Simulation summary

[hybrid DFT (HSE06)] trigonal Hf6N2O (P-31m), at 7.5 GPa: DOS within ~0.2 eV of EF = 0.494 states/eV per atom
[PBEsol+D3(BJ)] orthorhombic GaAl2N3 (Imm2), at 20 GPa: average high-frequency dielectric constant = 4.781, static refractive index n(0) averaged over directions = 2.187; vs expt.: GaAl2N3 (alloy, P63mc): refractive index = 2.174 (film, in the basal plane, prism coupling at 632.8 nm)
[DFT (r2SCAN)] monoclinic K2HfCl2I4 (C2/m), +2.4% uniaxial strain along [001]: computed direct band gap = 2.563 eV
[DFT (r2SCAN)] monoclinic Pd5IrAg2 (P2/m): mean atomic volume = 15 A^3/atom
[rev-vdW-DF2] CuAu-ordered CuInTe2 (P-4m2) (remark: doubtful: it includes the strain energy of another functional's geometry): energy per atom referenced to the I-42d structure = 4.93 meV per atom
[GW (G₀W₀@r2SCAN)] triclinic MgPb3Ga4O10 (P1): computed electronic band gap = 4.3 eV
[DFT (r2SCAN)] InGa3As3N (Pm): mean atomic volume = 21 A^3/atom
[TM] B3 ZnO, +1.5% uniaxial strain along [001]: mean atomic volume = 12 A^3/atom; vs expt.: unstrained ZnO (P63mc): volume = 11.90 Å³/atom (293 K, diffraction)
[SevenNet-0 (machine-learned potential)] CuSn2 (Fm-3m): mean atomic volume = 23 A^3/atom
[PET-OMat-S (machine-learned potential)] M'-type GdTaO4, +2% biaxial strain in the (001) plane (remark: without LO-TO splitting): top zone-centre optical mode = 763 cm-1
[PBEsol+SOC] rhombohedral CaIrGe2 (R-3m), on the lattice of SrIrGe2: DOS within ~0.2 eV of EF = 0.624 states/eV per atom
[PET-OMat-S (machine-learned potential)] GaAlB2N4 (Amm2), -2.25% biaxial strain in the (001) plane, other dimensions held: energy relative to the unstrained structure = 15.40 meV per atom, mean biaxial stress (tension positive) = -13.68 GPa
[DFT-PBEsol] rhombohedral LaAsO3 (R3m) (remark: without LO-TO splitting): top zone-centre optical mode = 721 cm-1
[BEEF-vdW] NiNb (P21/m), on the lattice of NiHf: DOS within ~0.2 eV of EF = 1.250 states/eV per atom, average Fermi velocity = 1.779 10⁵ m/s
[r2SCAN+rVV10] hexagonal TiAgAl (P6_3/mmc): formation energy = -0.2 eV per atom
[PET-OMat-S (machine-learned potential)] fluorite-type CoSi2, +6.75% shear strain between [110] and [001]: min. optical phonon freq. at Γ (imag. as negative) = 301.3 cm-1
[DFT-PBEsol] trigonal YAlWO6 (P312): mean atomic volume = 12 A^3/atom
[DFT (r2SCAN)] triclinic LaSeO3F (P-1), -1.5% uniaxial strain along [001]: mean atomic volume = 19 A^3/atom
[WC] trigonal Ag2In2Sb (P-3m1): DOS within ~0.2 eV of EF = 0.462 states/eV per atom
[DFT (r2SCAN)] SiGe9 (I-4m2), +1.6% uniaxial strain along [110], other dimensions held: energy relative to the unstrained structure = 2.324 meV per atom, axial stress under uniaxial loading (tensile positive) = 2.050 GPa
[DFT (r2SCAN)] hexagonal Ta4ZnAlN2 (P-6m2), on the lattice of V4ZnAlN2: average nearest-neighbour interatomic distance = 2.211 Å, mean distance between the tantalum site and the 3 closest atoms = 2.091 Å
[DFT (r2SCAN)] L21 YAu2In: bulk resistivity at room temperature = 22 μΩ·cm
[MACE-MPA-0+D3(BJ) (machine-learned potential)] monoclinic HfSnPt2Se8 (P2/m) (remark: without LO-TO splitting): top zone-centre optical mode = 227 cm-1
[PET-OMAD-S (machine-learned potential)] trigonal Ga3Al2BAs6 (P3m1): formation energy = -0.2 eV per atom